DFT results

Sr2CuO2Br2 [I4/mmm], +2.25% uniaxial strain along [001] by LAK → computed band gap 0.00 eV
orthorhombic perovskite O$_{3}$SrZr [Pnma], -0.75% uniaxial strain along [010] by HSEsol → computed band gap 5.34 eV
cubic AlSb by LDA → computed band gap 1.12 eV [experiment: band gap = 1.68 eV (27 K)]
romarchite (OSn), -3.6% biaxial strain in the (001) plane by PBEsol → computed band gap 0.00 eV [experiment: unstrained OSn (P4/nmm): band gap = 0.7 eV]
rhombohedral BiLu$_{2}$Sb [R$\bar{3}$m] by SCAN → computed band gap 0.00 eV
rhombohedral ordered Hf$_{0.5}$Zr$_{0.5}$ [R$\bar{3}$m] by WC → computed band gap 0.00 eV
orthorhombic Si$_{4}$TaTi$_{3}$ [Pmmm], +3% biaxial strain in the (001) plane by PBE → computed band gap 0.00 eV
tetragonal O$_{6}$Pb$_{2}$ScTa [P4/mmm], at 4 GPa by PBE → computed band gap 2.04 eV
trigonal CSi [P3m1] by PBEsol → computed band gap 1.62 eV [experiment: CSi (6H, P63mc): band gap = 2.9 eV (298 K)]
zinc blende AlP, +1.6% biaxial strain in the (110) plane, other dimensions held by GW (G0W0 from LDA) → computed band gap 2.35 eV [experiment: unstrained AlP (F-43m): band gap = 2.45 eV (300 K)]
hexagonal BaGe$_{2}$S$_{6}$Sr [P$\bar{6}$m2], on the lattice of BaSrHf2S6 by vdW-DF → computed band gap 0.00 eV
rhombohedral Ga$_{3}$Zn$_{5}$ [R$\bar{3}$m] by PBEsol → computed band gap 0.00 eV
monoclinic N$_{3}$Sc$_{2}$Y [C2/m] by rev-vdW-DF2 (remark: doubtful: the gap is so narrow that the bands may be crossed or inverted) → computed band gap 0.02 eV
trigonal O$_{2}$Sn [P3$_{1}$21] by HSEsol → computed band gap 3.01 eV [experiment: O2Sn (P42/mnm): band gap = 3.6 eV (0 K)]
cubic BaKNbO$_{6}$Zr [F$\bar{4}$3m] by LDA → computed band gap 2.23 eV
trigonal C$_{2}$Ge$_{2}$Si$_{3}$Zr [P3m1] by RPBE → computed band gap 0.00 eV
TaSbO5 [Pmma] by revTPSS → computed band gap 0.48 eV
trigonal GdO$_{3}$Sc [P3m1] by rSCAN → computed band gap 3.84 eV
PbSe [Fm-3m], on the lattice of SnSe by PBEsol → computed band gap 0.00 eV [experiment: unstrained PbSe (Fm-3m): band gap = 0.27 eV (approximate)]
rhombohedral ordered Ge$_{2.5}$Si$_{0.5}$C [R3m], -2% biaxial strain in the (0001) plane by GFN1-xTB (tight binding) → computed band gap 0.00 eV
YGa3O6 [R3], -3% biaxial strain in the (0001) plane by PBE → computed band gap 2.89 eV
GeBiSb3Te7 [P3m1] by GLLB-SC → computed band gap 0.44 eV
RuAs4 [P21/c], +2% biaxial strain in the (100) plane by LAK (remark: doubtful: the k-points may have missed a band edge, or a crossing of bands) → computed band gap 0.39 eV
Ta8C5 [R-3m] by PBE → computed band gap 0.00 eV